Calculations on vanadium incorporated on the cadmium sublattice in cinnabar-phase CdTe (1-in-12 replacement) with r2SCAN yield a theoretical widest gap near the Fermi level of 0.787 eV and a theoretical gap between filled and empty levels of 0.787 eV. In experiments on undoped CdTe (phase not stated), the band gap is 1.55 eV (77 K, direct).
Calculations on niobium incorporated on the tungsten sublattice (NbW) in Zr3WN6 (space group No. 36) (1-in-4 replacement) with HSE06 yield a theoretical widest gap near the Fermi level of 2.452 eV and a theoretical gap between filled and empty levels of 0.000 eV.
With HSE06, we obtain for GaAl5GeBN8 (space group P1) (close pair) a theoretical widest gap near the Fermi level of 1.957 eV and a theoretical gap between filled and empty levels of 1.350 eV.
With r2SCAN0, we obtain for Cd2OS (space group No. 8) a theoretical widest gap near the Fermi level of 2.149 eV and a theoretical gap between filled and empty levels of 2.149 eV.
Calculations on a free-standing 2D crystal of SnZnS2 with HSE12 yield a theoretical widest gap near the Fermi level of 2.820 eV and a theoretical gap between filled and empty levels of 2.820 eV.
Calculations on InS (space group Pnnm) with HSE06 yield a theoretical widest gap near the Fermi level of 2.207 eV and a theoretical gap between filled and empty levels of 2.207 eV. Experiment gives it a band gap of 2.07 eV (β, orthorhombic, indirect).
With HSE06, we obtain for In3Ga4P3As4 (space group Cm) a theoretical widest gap near the Fermi level of 0.677 eV and a theoretical gap between filled and empty levels of 0.677 eV.
Calculations on BaCdP2O7 (space group No. 2) with r2SCAN yield a theoretical widest gap near the Fermi level of 4.531 eV and a theoretical gap between filled and empty levels of 4.531 eV.
Calculations on a neutral selenium self-interstitial (Se_i) in ordered Mg0.25Cd0.25Zn0.5Se (space group No. 25) (32-atom supercell) with MS-PBEl yield a theoretical widest gap near the Fermi level of 1.632 eV and a theoretical gap between filled and empty levels of 1.632 eV.
With HSE06, we obtain for arsenic incorporated on the nitrogen sublattice (AsN) (site 1 of 7) in Al8N7P (space group No. 8) (1-in-14 replacement) a theoretical widest gap near the Fermi level of 1.249 eV and a theoretical gap between filled and empty levels of 1.249 eV.
Calculations on a K atom occupying a Rb lattice site in RbPO3 (rubidium metaphosphate) (space group P21/c, #14) (1-in-8 replacement) with HSE06 yield a theoretical widest gap near the Fermi level of 7.002 eV and a theoretical gap between filled and empty levels of 7.002 eV.
Calculations on Pt substituting for Be in wurtzite BeO (space group P63mc) (1 in 18) with MGGAC yield a theoretical widest gap near the Fermi level of 2.471 eV and a theoretical gap between filled and empty levels of 1.389 eV. Experimentally, undoped BeO (wurtzite, P63mc) has a band gap of 10.63 eV (77 K, direct).
With r2SCAN, we obtain for chlorine incorporated on the oxygen sublattice (Cl_O) (4-fold site) in MgCuVO4 (space group No. 63) (1-in-16 replacement) a theoretical widest gap near the Fermi level of 0.854 eV and a theoretical gap between filled and empty levels of 0.854 eV.
Calculations on neutral lithium at an interstitial site (Li_i) in SrHfO3 (space group No. 148) (30-atom supercell) with DD-RSH-CAM (remark: doubtful: the moment doesn't fit the electron count, so bands are partly filled on this k-mesh) yield a theoretical widest gap near the Fermi level of 5.361 eV, a theoretical gap between filled and empty levels of 0.000 eV, a net spin moment of the cell of 0.778 μB and a largest spin moment on one atom of 0.029 μB. In experiments on undoped SrHfO3 (cubic perovskite, Pm-3m), the band gap is 6.1 eV.
Calculations on carbon incorporated on the nitrogen sublattice (CN) (next to 1 In, 2 Sc and 3 Y) in Y3Sc3In2N8 (space group No. 10) (1-in-16 replacement) with HSE06 yield a theoretical widest gap near the Fermi level of 0.983 eV and a theoretical gap between filled and empty levels of 0.000 eV.
Calculations on chlorine incorporated on the sulfur sublattice (Cl_S) in Na3VO3S (space group No. 161) (1-in-4 replacement) with WC yield a theoretical widest gap near the Fermi level of 2.984 eV and a theoretical gap between filled and empty levels of 0.000 eV.
With HSE06, we obtain for Cd substituting for Mo in MoO3-II (space group P21/m) (1 in 8) (remark: doubtful) a theoretical widest gap near the Fermi level of 1.926 eV. Experiment gives undoped MoO3 (Pnma) a band gap of 2.9 eV.
With r2SCANh, we obtain for RbTbS2 (space group No. 166) (remark: doubtful: the k-points may have missed a band edge, or a crossing of bands) a theoretical widest gap near the Fermi level of 3.662 eV and a theoretical gap between filled and empty levels of 3.662 eV.
Calculations on bismuth incorporated on the tellurium sublattice (BiTe) (site 3 of 3) in a sheet of ordered Sb2S0.5Te2.5 (1-in-10 replacement) with LDA yield a theoretical widest gap near the Fermi level of 0.228 eV and a theoretical gap between filled and empty levels of 0.000 eV.
Calculations on lithium incorporated on the germanium sublattice (LiGe) in ordered CaSn0.5Ge0.5Se2 (space group No. 10) (1-in-4 replacement) with HSE06 yield a theoretical widest gap near the Fermi level of 1.686 eV and a theoretical gap between filled and empty levels of 0.000 eV.
Calculations on a neutral oxygen monovacancy (VO) in ZnBi2O6 (space group No. 162) (27-atom supercell) with HSE06 yield a theoretical widest gap near the Fermi level of 1.169 eV and a theoretical gap between filled and empty levels of 1.169 eV. Experimentally, undoped ZnBi2O6 (P42/mnm) has a band gap of 1.7 eV (powder, optical band gap).
With r2SCANh, we obtain for ordered W0.25Mo0.75S0.5Te1.5 (space group No. 8) a theoretical widest gap near the Fermi level of 0.998 eV and a theoretical gap between filled and empty levels of 0.998 eV.
With PBEsol, we obtain for molybdenum incorporated on the niobium sublattice (MoNb) in KNaLaNbO5 (space group No. 129) (1-in-4 replacement) a theoretical widest gap near the Fermi level of 2.813 eV and a theoretical gap between filled and empty levels of 0.577 eV.
Calculations on HfSn2GeO8 (space group Immm) with DSH yield a theoretical widest gap near the Fermi level of 4.344 eV and a theoretical gap between filled and empty levels of 4.344 eV.
Calculations on K2CdN12 (space group C2/m) with r2SCAN yield a theoretical widest gap near the Fermi level of 3.414 eV and a theoretical gap between filled and empty levels of 3.414 eV.
With HSE06, we obtain for Hf substituting for Zn in Cu2ZnSnS4 (space group I-42m) (1 in 4) a theoretical widest gap near the Fermi level of 0.429 eV and a theoretical gap between filled and empty levels of 0.000 eV.
Calculations on a neutral strontium monovacancy (VSr) (site 2 of 2) in Sr2CaPbSe4 (space group No. 10) (32-atom supercell) with HSE06 yield a theoretical widest gap near the Fermi level of 2.705 eV and a theoretical gap between filled and empty levels of 0.000 eV.
Calculations on palladium incorporated on the silver sublattice (PdAg) in Ca2AgO6I (space group No. 146) (1-in-4 replacement) with HSE06 (remark: doubtful) yield a theoretical widest gap near the Fermi level of 1.718 eV.
Calculations on a neutral sulfur monovacancy (VS) (site 5 of 5) in MgZn5S5Se (space group No. 6) (24-atom supercell) with HSE06 yield a theoretical widest gap near the Fermi level of 2.325 eV and a theoretical gap between filled and empty levels of 2.325 eV.
Calculations on BeHg5Te6 (space group No. 8) with HSE06 yield a theoretical widest gap near the Fermi level of 0.473 eV and a theoretical gap between filled and empty levels of 0.473 eV.
With OFR2, we obtain for Sr substituting for Cd in rock-salt CdS (space group Fm-3m) (1 in 16) a theoretical widest gap near the Fermi level of 0.353 eV and a theoretical gap between filled and empty levels of 0.353 eV. In the lab, undoped CdS (P63mc) shows a band gap of 2.42 eV (bulk).
Calculations on Zn5S2SeTe2 (space group Cm) with SCAN0 yield a theoretical widest gap near the Fermi level of 2.787 eV and a theoretical gap between filled and empty levels of 2.787 eV.